DFT results

Formula & Symmetry & System & lab value & Theory & Remark & Volume per atom [Å3/atom] \\
\hline
monoclinic WMoTeS2Se & Pm & - & - & rVV10 & doubtful: it relaxed to a cell whose proportions differ from the given one's by over 8% & 21 \\
SrCaSi & P42/mmc & - & SrCaSi (Pnma): volume = 30.63 Å³/atom (diffraction) & PBEsol & - & 33 \\
Mg2BeHgS4 & R3m & - & - & r2SCAN & - & 21 \\
monoclinic BiSb3Se2Te4 & Pm & - & - & PBEsol+D3(BJ) & - & 29 \\
Sr2GaNbO6 & I4/m & - & - & MS1 & - & 12 \\
wurtz-stannite Cu2CdSiSe4 & - & +3% uniaxial strain parallel to [010] & - & PBEsol & - & 22 \\
δ-AuSn & P6_3/mmc & - & volume = 22.35 Å³/atom (diffraction) & vdW-DF3-opt1 & - & 23 \\
ScIn2AlN4 & R-3m & at 2 GPa & - & PET-OMAD-S (machine-learned potential) & - & 11 \\
monoclinic Sn4PbGeS2Te4 & Cm & - & - & PBEsol & - & 28 \\
orthorhombic Be2Zn2S3Te & Amm2 & under 4 GPa & - & PET-OMat-S (machine-learned potential) & - & 18 \\
hexagonal GdCuO2 & P6_3/mmc & - & - & r2SCAN & - & 16 \\
monoclinic Nb2O5 & C2/m & +1.6% uniaxial strain parallel to [100] & unstrained Nb2O5 (C2/m): volume = 14.64 Å³/atom (diffraction) & r2SCAN & - & 18 \\
MgZnSSe & R3m & -1.6% biaxial strain in the (10-10) plane & - & PBEsol & - & 22 \\
tetragonal Cu2InGaTe4 & I-4 & +0.75% biaxial strain parallel to (110) & - & MACE-MPA-0 (machine-learned potential) & - & 30 \\
orthorhombic TiAgB & Cmcm & - & - & PBEsol & - & 12 \\
orthorhombic CuIrNi2Al4 & Pmm2 & - & - & MS2 & - & 12 \\
monoclinic SnHfSi2O8 & C2/m & - & - & PBEsol & - & 10 \\
AlGa3P4 & P3m1 & - & - & GFN1-xTB (tight binding) & - & 22 \\
cubic GaVO4 & F-43m & - & - & HSE06 & - & 22 \\
alpha-NaFeO2-type SrHfN2 & - & +2% biaxial strain parallel to (0001) & - & PBEsol & - & 14 \\
rhombohedral SrPtCuZn & R3m & - & - & HSEsol & - & 21 \\
BaSr2O3 & Immm & - & - & PBEsol & - & 18 \\
NbTi & Cmmm & - & - & PBEsol & - & 17 \\
rhombohedral Ge4SSeTe2 & R-3m & - & - & r²SCAN+rVV10 & - & 23 \\